Crystal & Space group & Case & Functional & Remark & Result & experimental value \\
\hline
marcasite-type RuSb2 & Pnnm & Ag substituting for Ru, 1 in 8 & DFT-HSE06 & doubtful: the moment doesn't fit the electron count, so bands are partly filled on this k-mesh & calculated ε(lowest unoccupied) − ε(highest occupied) 0.000 eV; total spin magnetic moment of the cell 0.750 μB; maximum local spin moment 0.424 μB & - \\
chalcopyrite CuGaTe₂ & - & Co_Cu defect, 1-in-8 doping, with +1.6% equibiaxial strain parallel to (001) & r2SCAN+rVV10 & - & total spin magnetic moment of the cell 2 μB; maximum local spin moment 1.853 μB & - \\
Ru5Pt & Pmmn & - & DFT-r2SCAN & - & lattice constant a 2.724 Å; b 12.93 Å; cell parameter along the c axis 4.712 Å & - \\
ScCd3 & P63/mmc & (0001) surface, 4.8 Å film & DFT-r2SCAN & - & specific surface energy 0.86 J/m2 & - \\
W2C & P-31m & neutral H interstitial, 27-atom cell & SCAN & - & density of electronic states g(E) within roughly 0.4 eV on either side of the Fermi level 0.516 states/eV per atom & - \\
Cr₂Cl₃Br₃ & - & ultrathin sheet & DFT-PBE & - & net magnetic moment μ 0.75 Bohr magnetons per atom & - \\
Bi2Sb2S3Te3 & - & Pb substituting for Sb (site 1 of 2) in a sheet, 1 in 4 & DFT-r2SCAN & doubtful & vacuum work function 5.73 eV & - \\
VNbSe₄(100) slab & Cmmm & 17.3 Å thick & DFT-PBEsol & - & vacuum work function 5.01 eV & - \\
TiRuO₄(100) slab & P4̄2₁m & 7.0 Å thick & MACE-MPA-0 (machine-learned potential) & - & specific surface energy 0.95 J/m2 & - \\
WS₂ & - & neutral S_W defect in a sheet, 36 atoms per supercell & HSEsol & - & E_vac − E_CBM 4.76 eV & - \\
CoFe & P-6m2 & (11-20) surface, 4.9 Å film & DFT-PBEsol & doubtful & density of electronic states g(E) within roughly 0.2 eV on either side of the Fermi level 2.801 states/eV per atom & - \\
CdI₂ & R3m & ultrathin sheet, layer number N = 1 & PBE+D3(BJ) & - & energy of cleavage 0.21 J/m2 & - \\
t-ZrO₂(100) slab & - & 5.4 Å thick & DFT (LDA) & - & E_vac − E_CBM 2.54 eV & ZrO2 (phase not stated): electron affinity 2.5 eV \\
Li₈SnWO₈ & P1̄ & - & MACE-MPA-0 (machine-learned potential) & - & G_VRH 36.46 GPa; Hill Young's modulus EH 92.32 GPa; highest phonon frequency at q = 0 for the cell used in the calculation 667.8 cm-1 & - \\
Nb₂Mo₂S₃Se₂Te₃ & Pm & - & rev-vdW-DF2 & - & heat of formation -0.74 eV atom⁻¹ & - \\
MgCdSe2 & I-42d & Bi substituting for Se, 1 in 16 & PBE0 & - & calculated ε(lowest unoccupied) − ε(highest occupied) 1.106 eV & - \\
BaAu₂PbO₄ & C2/m & - & SevenNet-l3i5 (machine-learned potential) & - & heat of formation -1.08 eV atom⁻¹ & - \\
alpha-quartz SiO2 & P3121 & (0001) surface, 7.4 Å film & BLYP & - & VBM depth below vacuum 8.31 eV & SiO2 (amorphous): ionisation energy 9.4 eV \\
AgYO2 & P63/mmc & - & DFT-PBEsol & - & lattice constant a 3.488 Å; cell parameter along the c axis 12.25 Å & - \\
HfTi₂N₃ & P3̄m1 & Mo_Ti defect, with 25% molybdenum & DFT-r2SCAN & - & lattice constant a 3.089 Å; cell parameter along the c axis 7.500 Å; average distance from the dopant site to its 6 nearest neighbors 2.205 Å; relative change in volume per atom 0.856 % & - \\
Cr(111) slab & Im3̄m & 6.5 Å thick & DFT-PBEsol & - & vacuum work function 4.34 eV & Cr (Im-3m): work function 4.5 eV \\
CuSn₄(110) slab & Ccce & 11.1 Å thick & DFT (LDA) & doubtful & density of electronic states g(E) within roughly 0.2 eV on either side of the Fermi level 0.464 states/eV per atom & - \\
Ta₃AlC₂ MAX phase & - & - & MS2 & - & density of electronic states g(E) within roughly 0.4 eV on either side of the Fermi level 0.185 states/eV per atom & - \\
GeSi₄C(010) slab & Imm2 & 3.7 Å thick & DFT-PBEsol & - & vacuum work function 4.72 eV & - \\